Simulation summary

Formula  Symmetry  System  Method  Calculated minimum direct band gap [eV]  measured
indium trichloride  C2/m  -  HSEsol  5.24  -
chalcostibite copper antimony disulphide  Pnma  -  hybrid DFT (HSE06)  1.70  smallest direct gap 1.45 eV (powder, diffuse reflectance)
thorium oxide sulfide  P4/nmm  with r2SCAN cell and atomic positions  r²SCANh  2.14  optical gap 2.22 eV (at an unstated temperature, by optical absorption, on a single crystal)
tetragonal Pb<sub>2</sub>CsBr<sub>5</sub>  I4/mcm  after r2SCAN+rVV10 structural relaxation  G0W0 from PBE  4.84  -
Al<sub>2</sub>Mn<sub>3</sub>Si<sub>3</sub>O<sub>12</sub>  Ia-3d  -  r²SCAN+D4  3.72  -
Ga<sub>5</sub>Ba<sub>4</sub>LiSe<sub>12</sub>  P-42<sub>1</sub>c  after r2SCAN+rVV10 structural relaxation  G0W0 from HSE06  3.63  -
Ba3ThSe7  Imm2  -  optB88-vdW  0.76  -
monoclinic germanium monophosphide  C2/m  after r2SCAN+rVV10 structural relaxation  CAM-B3LYP  3.84  band gap 0.9 eV
rutile-type nickelous fluoride  -  -  DFT-LDA  0.79  band gap 9.0 eV
Ni2SiO4  Fd-3m  -  r²SCAN0  6.84  -
chalcopyrite copper iron disulfide  -  -  MS2  0.66  CuFeS2 (I-42d): smallest direct gap 0.76 eV (film, spectroscopic ellipsometry)
magnesium gallium sulfide  C2/c  -  hybrid DFT (HSE06)  3.21  -
zircon-type europium(III) vanadate  -  -  r²SCAN+D3  0.54  -
rock-salt lead monosulfide  -  after r2SCAN+rVV10 structural relaxation  hybrid DFT (HSE06)  0.80  smallest direct gap 0.41 eV (rocksalt, 300 K, direct)
α-diiron trioxide  -  -  r²SCAN0  4.91  smallest direct gap 2.58 eV (corundum, photoelectrochemical spectral response)
cadmium monoantimonide  Pbca  after r2SCAN+rVV10 structural relaxation  DD-r²SCANH  0.76  -